Calculated properties

[r²SCAN] NaLa₂FeO₆ [R3̄]: magnetic moment per atom = 0.30 μB per atom
[r²SCAN+rVV10] CaAuCuGe₂ [I4̄m2]: DOS near EF (about ±0.2 eV) = 0.292 states/eV per atom
[PET-OMAD-S (machine-learned potential)] CaSi₂ [P4₃32] (remark: without LO-TO splitting): ω_max(Γ) = 466 1/cm [experimental value: CaSi2 (layered Zintl phase, R-3m): highest zone-centre phonon 415 cm⁻¹ (powder, Raman spectroscopy)]
[SevenNet-l3i5 (machine-learned potential)] Zn₂TiGeO₆ [R3]: E_f = -1.92 eV per atom
[PBEsol+D3] Ba₂SiO₄ [I4/mmm]: average volume per atom = 13.6 Å³ per atom [experimental value: Ba2SiO4 (Pnma): volume 15.84 Å³/atom (diffraction)]
[GGA-PBEsol] MoRu₃Co₂ [P6̄m2] (remark: without LO-TO splitting): ω_max(Γ) = 286 1/cm
[PET-OMat-S (machine-learned potential)] HfTi₂In₃ [P3̄m1]: G_Hill = 17.15 GPa, isotropic Young's modulus in the Voigt–Reuss–Hill (VRH) scheme = 48.25 GPa, elastic stiffness constant C11 = 126.4 GPa, elastic stiffness constant C12 = 89.87 GPa, elastic stiffness constant C13 = 41.65 GPa, elastic stiffness constant C33 = 180.8 GPa
[HSE12s] MgSbAs [I2₁2₁2₁]: aggregate compressional wave velocity VP = 3.640 km/s, transverse elastic wave velocity in the polycrystal = 2.024 km/s, θD from the mean sound velocity = 223.2 K
[MACE-MPA-0 (machine-learned potential)] TiHg [Pmma]: lowest ω_opt(Γ) (< 0 if imaginary) = 65.24 1/cm
[HSE] ScZnGaAl [Pmmm] (remark: without LO-TO splitting): ω_max(Γ) = 319 1/cm
[PET-MAD-S 1.6 (machine-learned potential)] Ba4P2IBr [P2/m] (remark: without LO-TO splitting): ω_max(Γ) = 220 1/cm
[optB88-vdW] M-type LuTaO₄ [C2/c], ε_biax = -0.8% in the (001) plane: theoretical direct gap Eg,dir = 4.184 eV